{"formula": "pyrite-type PdSe2", "case": "substitutional Cu impurity at the Pd site, site fraction 1/8", "xc": "GGA-PBE", "substitution energy [eV]": 0.5}
{"formula": "orthorhombic Si3CGe2(100) surface", "sg": "Imm2, No. 44", "case": "3.6 Å thick film", "xc": "GGA-PBEsol", "surface energy [J/m²]": 0.9}
{"formula": "full-Heusler VMn2Si(110) surface", "case": "4.0 Å thick film", "xc": "GGA-PBE", "remark": "doubtful", "work function [eV]": 4.4}
{"formula": "Heusler Co2MnGa", "xc": "GGA-PBEsol", "volume [Å³ per atom]": 11}
{"formula": "orthorhombic Li3Sb (lithium antimonide)", "sg": "Immm, No. 71", "xc": "vdW-DF2", "highest zone-centre vibration of the computed cell [cm⁻¹]": 384.4}
{"formula": "Ge2BiSbS5", "sg": "Cm", "xc": "GGA-PBEsol", "hole mass (harmonic mean over directions) [m_e]": 0.319}
{"formula": "monoclinic MgI2O6", "sg": "P21, No. 4", "case": "substitutional F impurity at the O site (site 1 of 6), 8.33% F substitution", "xc": "GGA-PBE", "lattice constant a [Å]": 5.552, "lattice constant b [Å]": 5.474, "lattice constant c [Å]": 9.576, "mean distance from the doped site to its nearest neighbour [Å]": 1.986, "change in volume per atom [%]": 2.455}
{"formula": "A15 Nb3Ge", "xc": "PW91", "theoretical band gap [eV]": 0.0, "experiment": "band gap 0 eV (a metal, no gap)"}
{"formula": "trigonal Ti5TaAl2C4 (titanium tantalum aluminum carbide)", "sg": "P3m1, No. 156", "xc": "r2SCAN meta-GGA", "density of states within about 0.4 eV of the Fermi level [states/eV per atom]": 0.309}
{"formula": "NbMn", "sg": "Cmmm", "case": "(010) surface, 11.3 Å film", "xc": "GGA-PBE", "work function [eV]": 4.4}
{"formula": "Ga3P2As", "sg": "Cm", "case": "neutral Li interstitial, 36-atom cell, from the pure elements", "xc": "r²SCAN+D3(BJ)-ATM", "formation energy [eV]": 0.6}
{"formula": "orthorhombic W2S3Se", "sg": "Pmn21, No. 31", "case": "nanosheet, 1-layer slab", "xc": "HSE03", "remark": "doubtful", "electron affinity [eV]": 3.4}
{"formula": "4H-SiC", "sg": "P63mc", "case": "(10-10) surface, 5.3 Å film, hydrogen-capped", "xc": "HSE06@PBE", "ionization energy [eV]": 5.7}
{"formula": "tetragonal Ta-Co compound Ta2Co", "sg": "I4/mcm, No. 140", "case": "substitutional Fe impurity at the Co site, -1% equibiaxial strain parallel to (001), Fe doping level 25%", "xc": "GGA-PBE", "density of states within about 0.4 eV of the Fermi level [states/eV per atom]": 0.982}
{"formula": "monoclinic ZrTaN2 (zirconium tantalum nitride)", "sg": "C2/m, No. 12", "xc": "GGA-PBEsol", "remark": "without LO-TO splitting", "highest zone-center phonon [cm⁻¹]": 655}
{"formula": "NbSTe", "sg": "R3m", "case": "sheet, 2 layers", "xc": "PBE+D3(BJ)", "density of states within about 0.2 eV of the Fermi level [states/eV per atom]": 1.089}
{"formula": "NbW3S3Se4Te", "sg": "Cm", "xc": "r²SCAN+D3(BJ)", "volume [Å³ per atom]": 21}
{"formula": "AlB2-type YB2", "sg": "P6/mmm", "case": "(11-20) surface, 9.8 Å film", "xc": "GGA-PBEsol", "density of states within about 0.2 eV of the Fermi level [states/eV per atom]": 0.478}
{"formula": "trigonal Pt2HgSe3 (platinum mercury selenide)", "sg": "P-3m1, No. 164", "case": "substitutional Ga impurity at the Pt site (4-fold site), site fraction 1/12", "xc": "r2SCAN meta-GGA", "density of states within about 0.4 eV of the Fermi level [states/eV per atom]": 0.182}
{"formula": "Ta3Mo3N4", "sg": "P4mm", "case": "P substituting for N (site 3 of 4), 12.5% P", "xc": "GGA-PBEsol", "density of states within about 0.4 eV of the Fermi level [states/eV per atom]": 0.387}
{"formula": "orthorhombic BaSrZrRuO6", "sg": "Pmmm, No. 47", "xc": "WC", "remark": "doubtful: it includes the strain energy of another functional's geometry", "formation energy [eV per atom]": -2.8}
{"formula": "WMoSe4", "sg": "Pmma", "case": "sheet, 1 layer", "xc": "PBE+D3(BJ)", "formation energy [eV per atom]": -0.5}
{"formula": "sperrylite (PtAs2)", "case": "substitutional S impurity at the As site, 6.25% S substitution", "xc": "GGA-PBEsol", "lattice constant a [Å]": 5.986, "mean distance from the doped site to its 4 nearest neighbours [Å]": 2.458, "change in volume per atom [%]": -0.049}
{"formula": "monoclinic LuScSi2O7", "sg": "C2, No. 5", "case": "substitutional Sb impurity at the Si site, site fraction 1/8", "xc": "GGA-PBE", "remark": "doubtful", "theoretical widest gap near the Fermi level [eV]": 1.982}